DFT results

ordered Rb0.5K1.5ZnAsH (Pm), -2.4% uniaxial deformation along [001]
functional: DFT (r2SCAN)
calculated direct gap Eg,dir: 2.169 eV

AsCaMgPSr (Cmc21)
functional: DFT (PBEsol)
Debye temperature ΘD from the average sound velocity: 346.4 K

O2SSeSnSr2 (Cm), +1% (100) biaxial strain
functional: DFT (r2SCAN)
εs: 19

MgSn3S2Se2 (R3m)
functional: DFT (PBEsol)
remark: without LO-TO splitting
highest-frequency Γ mode without LO–TO splitting: 252 cm-1

Ba4C2CuLiO10 (I-42m), +1.5% uniaxial deformation along [100]
functional: hybrid DFT (HSE06)
wavenumber of the lowest-lying optical phonon at the Brillouin zone centre (negative if imaginary): -58.61 cm-1

HfLaPd2 (P4/mmm)
functional: r²SCAN+SOC
remark: doubtful
average vF: 4.273 10⁵ m/s

CaInMg (P4/nmm)
functional: PET-OMAD-S (machine-learned potential)
second-order elastic constant C44: 21.52 GPa
Poisson's ratio (Voigt–Reuss–Hill average): 0.342

trigonal LiNbO3, +1% (11-20) biaxial strain
functional: DFT (PBEsol)
volume per atom: 11 Å^3/atom
experiment: unstrained LiNbO3 (R3c): volume = 10.61 Å³/atom (293 K, diffraction)